How well do first-principles methods describe G-phase Sc6Ni16Si7?

Lattice constant a
- calculated, GGA-PBE: 11.42 Å
- lab: 11.444 Å (powder X-ray diffraction)
- lab: 11.429 Å (Mg6Cu16Si7 type)